- defect chalcopyrite magnesium gallium selenide: LDA formation energy -0.75 eV per atom
- Ba2Ca2BiTe2Br (I4/mmm): GW (G₀W₀@HSE06) computed band-gap energy 1.58 eV
- Ag$_2$ZnSe$_4$ (I4$_1$/a, No. 88): r²SCAN+SOC atomic volume 21.9 A^3/atom
- VFe2Ni9 (Immm): r2SCAN (remark: doubtful) total magnetic moment per atom 0.81 μB per atom
- BaSr$_2$Mg$_2$As$_4$ (C2/m, No. 12): r²SCANh Ba$_3$Mg$_2$As$_4$–Sr$_3$Mg$_2$As$_4$ mixing energy (C2/m endmembers as reference) 26.46 meV per atom
- W$_2$AlC (P6$_3$/mmc, No. 194): optB88-vdW computed band-gap energy 0.00 eV
- Al$_5$P$_3$AsSb (R3m, No. 160): r²SCAN0 computed minimum direct band gap 2.348 eV
- HfNbV$_2$N$_4$ (P3m1, No. 156): PBEsol (remark: doubtful: the average over energy may be far from the value at the Fermi level itself, and can even change the other way) N(E) within ~0.2 eV of E$_F$ 0.306 states/eV per atom
- Ir (Cmcm): r2SCAN computed band-gap energy 0.00 eV [experiment: Ir (phase not stated): band gap 0 eV (metallic, no gap)]
- FePt (P4/mmm), on the lattice of TaPt: MACE-MPA-0 (machine-learned potential) (remark: without LO-TO splitting) highest-frequency Γ mode without LO–TO splitting 102 cm⁻¹
- ScSb2Se2S2Br (C2/m): DD-r²SCANH computed minimum direct band gap 2.125 eV
- Hg$_2$Zn$_2$S$_3$Te (P3m1, No. 156): PBEsol+U atomic volume 23.8 A^3/atom
- L12 Pt$_3$Cd: PBEsol direction-averaged Drude plasma frequency 6.320 eV, product of resistivity and electron mean free path, averaged over directions 6.670 10⁻¹⁶ Ω m²
- CsCl-type RuZr: r²SCAN-L computed band-gap energy 0.00 eV
- strontium triarsenide (C2/m, No. 12): RPA@r²SCAN formation energy -0.67 eV per atom
- TiTaN$_2$ (Pmmn, No. 59): PBEsol minimum optical phonon frequency ω$_{min}$ at the Γ point (imaginary modes negative) 142.0 cm⁻¹, λ 0.380, 300 K electron mean free path 6.367 nm
- HfTeSe (C2/m), at 6 GPa: LDA N(E) within ~0.2 eV of E$_F$ 0.202 states/eV per atom
- CaMgS$_2$ (R$\bar{3}$m, No. 166): r2SCAN cell parameter a 3.854 Å, length of lattice vector c 18.88 Å, ρ$_{calc}$ 2.635 g/cc, average nearest-neighbour interatomic distance 2.688 Å
- TiVNi$_6$ (Cmmm, No. 65): PBEsol (remark: without LO-TO splitting) highest-frequency Γ mode without LO–TO splitting 296 cm⁻¹
- W3Zn (Pm-3n), on the lattice of Nb3Zn: PBEsol ρ(300 K) 93.7 micro-ohm cm
- In$_5$AlP$_3$As$_3$ (P3m1, No. 156): HSE06 formation energy -0.38 eV per atom
- wurtzite BP (P63mc): GFN1-xTB (tight binding) atomic volume 12.0 A^3/atom [experiment: BP (F-43m): volume 11.68 Å³/atom (diffraction)]
- V$_2$CGa MAX phase: SOGGA11 atomic volume 12.5 A^3/atom
- NaLiBe2Sb2 (C2/m): PBEsol cell parameter a 7.148 Å, lattice constant b 4.129 Å, length of lattice vector c 7.887 Å, ρ$_{calc}$ 4.158 g/cc, average nearest-neighbour interatomic distance 2.628 Å, average distance from Li to its 6 nearest neighbors 2.607 Å
- Zn$_2$GaAl (C2/m, No. 12), P = 16 GPa: r2SCAN atomic volume 13.5 A^3/atom
- LaTaNbAu$_2$ (I$\bar{4}$m2, No. 119): LDA N(E) within ~0.2 eV of E$_F$ 1.276 states/eV per atom
- ScInAl$_2$N$_4$ (R3m, No. 160), +1.5% (0001) biaxial strain, out-of-plane dimension fixed: r2SCAN average nearest-neighbour interatomic distance 2.160 Å, shortest Sc nearest-neighbour distance 2.213 Å, maximum distance from Sc to its first-shell neighbors 2.228 Å
- TiAg$_2$ (P4/nmm, No. 129): PBEsol (remark: without LO-TO splitting) highest-frequency Γ mode without LO–TO splitting 299 cm⁻¹
- LaPtSb (I4$_1$md, No. 109): r²SCAN+rVV10+SOC N(E) within ~0.2 eV of E$_F$ 0.484 states/eV per atom
- Pb5C4Ge (Cm): LDA formation energy 1.26 eV per atom
- Ta$_3$Hg (Pm$\bar{3}$n, No. 223): LDA+SOC computed band-gap energy 0.00 eV
- HgZn$_3$TeSe$_3$ (Pm, No. 6): rSCAN computed band-gap energy 0.79 eV